crystal & space group & system & experiment & functional & remark & result \\
\hline
SnMoS4 & Imma & at 0.5 GPa & - & WC & - & D(E) averaged from about 0.4 eV below to about 0.4 eV above E_F 0.485 states/eV per atom \\
rock-salt tantalum carbide & #225 & +3% [001] uniaxial strain & unstrained TaC (Fm-3m): volume = 11.04 Å³/atom (diffraction) & DFT-PBEsol & - & volume 11.2 A^3/atom \\
theta-tantalum nitride & - & +1.6% [11̄00] uniaxial strain & unstrained TaN (P-6m2): volume = 10.78 Å³/atom (diffraction) & DFT-PBEsol & - & volume 10.8 A^3/atom \\
Bi₂Sr₂CaCu₂O₈ & #139 & - & - & DFT (LDA) & - & volume 13.5 A^3/atom \\
ZrTi2NbO8 & P-1 & - & - & LDA (VWN) & doubtful & D(E) averaged from about 0.4 eV below to about 0.4 eV above E_F 0.362 states/eV per atom \\
germanium selenide & - & freestanding sheet & - & hybrid DFT (HSE06) & - & IP 4.77 eV \\
GdN & Fm-3m & - & volume = 15.62 Å³/atom (diffraction) & DFT-PBEsol & - & volume 14.9 A^3/atom \\
ordered Ta₀.₄Nb₀.₆N & #187 & - & - & DFT-PBE & - & calculated energy gap 0.00 eV \\
gamma-magnesium hydride & #60 & - & - & DFT (LDA) & doubtful: it includes the strain energy of another functional's geometry & E − E_rutile -2.22 meV per atom \\
MnBi2S4 & R-3m & - & - & TPSS & - & magnetization M 0.71 μ_B/atom \\
Fe₂CoPt₅Ni₂ & #99 & - & - & DFT (LDA) & - & D(E) averaged from about 0.2 eV below to about 0.2 eV above E_F 1.130 states/eV per atom; degree of spin polarisation around E_F -42.60 %; highest spin moment of any atom 2.904 Bohr magnetons \\
Au2CuIn & Pmmm & - & - & PET-OMat-S (machine-learned potential) & - & lowest optical-branch frequency at the BZ center (negative for an imaginary mode) 33.35 1/cm \\
YSc₂In₂N₅ & #71 & ε_biax = +2% in the (100) plane & - & MACE-MPA-0 (machine-learned potential) & - & strain energy 11.24 meV per atom; mean in-plane stress σ_∥ (positive = tensile) 6.867 GPa \\
zirconium silicate & #216 & ε_biax = -1.5% in the (110) plane & - & DFT-PBEsol & - & strain energy 3.407 meV per atom; mean in-plane stress σ_∥ (positive = tensile) -1.517 GPa \\
IrSbSe & #29 & at the lattice parameters of IrSbS & - & DFT-PBEsol & without LO-TO splitting & ω_max(Γ) 272 1/cm \\
ordered InP₀.₂As₀.₈ & #119 & ε_biax = +1.5% in the (001) plane & - & DFT-PBE & - & volume 29.4 A^3/atom \\
Sr₂PbTiO₆ & #99 & - & - & GW (G0W0 from PBE) & - & calculated minimum direct energy gap 1.980 eV \\
ZrSnSe₄ & #10 & - & - & PBE+D3(BJ) & - & ΔH_f -0.79 eV atom⁻¹ \\
ordered MgGe₀.₅Si₀.₅N₂ & #7 & +2.25% [100] uniaxial strain & - & DFT (LDA) & - & volume 11.1 A^3/atom \\
In₂Ga₃AlN₆ & #156 & - & - & DFT-PBEsol & - & conduction-band effective mass 0.10 m0 \\
Ag3PS3 & R3c & on the lattice of Ag3AsS3 & - & DFT (r2SCAN) & - & mean distance to the closest neighbouring atom 2.274 Å; P-site bond length averaged over the 3 nearest neighbours 2.150 Å \\
Co & Fm-3m & - & a = 3.544 Å (diffraction), density = 8.8 g/cm³ (fcc, 298 K) & DFT-PBEsol & - & cell parameter a 3.476 Å; ρ_calc 9.323 g/cm3; mean distance to the closest neighbouring atom 2.458 Å; minimum first-shell distance around Co 2.458 Å; maximum distance from Co to its first-shell neighbors 2.458 Å \\
zinc-blende ZnS & #216 & - & static permittivity = 8.9 (300 K, oscillator fit to infrared reflectivity) & DFT-PBE & - & ε_s 9.4 \\
CoNi₃Si₈ & #47 & ε_biax = +0.75% in the (001) plane & - & DFT (r2SCAN) & - & cell parameter a 3.819 Å; lattice constant b 5.355 Å; lattice parameter c 7.548 Å; ρ_calc 4.946 g/cm3; mean distance to the closest neighbouring atom 2.305 Å; minimum first-shell distance around Ni 2.310 Å \\